{"compound": "MgZn2S3", "space_group": "P3m1", "system": "+1% biaxial strain in the (0001) plane, other dimensions held", "method": "DFT-HSE06", "computed smallest valence-to-conduction band gap at the same k-point [eV]": 3.338}
{"compound": "hcp Co", "space_group": "P63/mmc", "system": "+1% uniaxial strain along [1-100]", "method": "DFT-r2SCAN", "V/N [Å³ per atom]": 10.6, "measured": "unstrained Co (P63/mmc): volume 11.07 Å³/atom (diffraction)"}
{"compound": "LiGaSeS", "space_group": "I212121", "method": "HISS+SOC", "longitudinal acoustic velocity (polycrystalline average) [km s⁻¹]": 4.616, "S-wave velocity of the polycrystalline material [km s⁻¹]": 2.541, "θD from elastic constants [K]": 304.2}
{"compound": "Mo2PtAg", "space_group": "Pmm2", "method": "DFT-PBEsol", "remark": "without LO-TO splitting", "maximum zone-center phonon frequency (no LO-TO splitting) [cm-1]": 236}
{"compound": "Hf2GaN", "space_group": "P63/mmc", "method": "MS1", "formation energy [eV per atom]": -1.15}
{"compound": "Ba3Sc3Ge2SbO14", "space_group": "P321", "method": "DD-r2SCANH+SOC", "computed band gap [eV]": 6.72}
{"compound": "ScRh2PtB", "space_group": "P4/mmm", "method": "PET-OMat-S (machine-learned potential)", "V/N [Å³ per atom]": 14.3}
{"compound": "Ru4Zr3Ge", "space_group": "Im-3m", "method": "DFT-PBEsol", "V/N [Å³ per atom]": 15.9}